Q: What does G0W0@r2SCAN give for Li$_2$CdSe$_2$ (P$\bar{4}$m2)?
A: The least direct gap by G0W0 from r2SCAN is 3.13 eV and the excess of the least direct gap over the band gap by G0W0 from r2SCAN is 0.00 eV.

Q: What does G0W0@r2SCAN give for Sr$_2$TeCl$_2$ (P$\bar{3}$m1)?
A: The least direct gap by G0W0 from r2SCAN is 5.11 eV and the excess of the least direct gap over the band gap by G0W0 from r2SCAN is 0.09 eV.

Q: What does G0W0@r2SCAN give for BaB2O3(OH)2 (P2/c)?
A: The least direct gap by G0W0 from r2SCAN is 8.01 eV and the excess of the least direct gap over the band gap by G0W0 from r2SCAN is 0.00 eV.

Q: What does G0W0@r2SCAN give for M'-YTaO$_4$ (P2/c)?
A: The least direct gap by G0W0 from r2SCAN is 6.73 eV and the excess of the least direct gap over the band gap by G0W0 from r2SCAN is 0.43 eV.
As measured, YTaO4 (C2/c) has a band gap of 5.0 eV (transmittance).